Within r²SCAN, CsRbBr2Cl4 (P-3m1) (3 + 3 superlattice) is found to have a CBM effective mass of 1.22 m₀.
Within r²SCAN0, wurtzite GaAs (P63mc) is found to have a theoretical energy band gap of 2.4 eV. As measured, GaAs (phase not stated) has a band gap of 1.43 eV (near room temperature).
FeCo4ZnGa2 (P4/mmm) was studied in HISS, where its N(E) within ~0.4 eV of E$_F$ equals 0.338 states/eV per atom, its spin polarization ratio near the Fermi energy equals -39.55 % and its largest local magnetic moment (spin contribution) equals 3.113 μ_B.
ScHf$_2$P (Cmcm, No. 63) was studied in GGA-PBEsol, where its mean atomic volume equals 19 Å³/atom.
Within LDA, Ta2WMn (P4/mmm) (remark: doubtful: it includes the strain energy of another functional's geometry) is found to have an enthalpy of formation of -0.1 eV atom⁻¹.
Within vdW-DF-C09, Nb$_2$Co$_2$In (P4/mbm, No. 127) is found to have a N(E) within ~0.4 eV of E$_F$ of 0.718 states/eV per atom.
Within SevenNet-0 (machine-learned potential), Hf$_2$Zr$_2$C$_3$S (Cmmm, No. 65) (1/1 SL) is found to have a bulk modulus of 233 GPa.
chalcopyrite AgGaS$_2$ was studied in PBEsol+D3(BJ), where its theoretical energy band gap equals 1.0 eV. Measurements on AgGaS2 (I-42d) find a band gap of 2.7 eV (77 K, photoluminescence excitation).
An isolated sheet of PbZnSeTe (2L, θ = 180°, Se-over-hollow registry) was studied in LDA (remark: doubtful), where its EA equals 4.9 eV.
Within SevenNet-0 (machine-learned potential), LiCo$_2$Si (Fm-3m, No. 225) is found to have a Voigt–Reuss–Hill shear modulus of 65.94 GPa, a polycrystalline Young's modulus (Hill) of 174.8 GPa, a stiffness matrix element C11 of 217.3 GPa, a stiffness matrix element C12 of 141.5 GPa, a stiffness matrix element C44 of 95.53 GPa and a Hill-averaged Poisson ratio of 0.325.
Lu$_4$Sb$_2$BiAs (R-3m, No. 166) (1/1 SL) was studied in r²SCAN, where its theoretical energy band gap equals 0.0 eV.
Within r²SCAN+rVV10, ordered Ba$_{0.5}$Sr$_{0.5}$At$_2$ (P-3m1, No. 164) (1/1 SL) (remark: doubtful: it includes the strain energy of another functional's geometry) is found to have an enthalpy of formation of -2.0 eV atom⁻¹.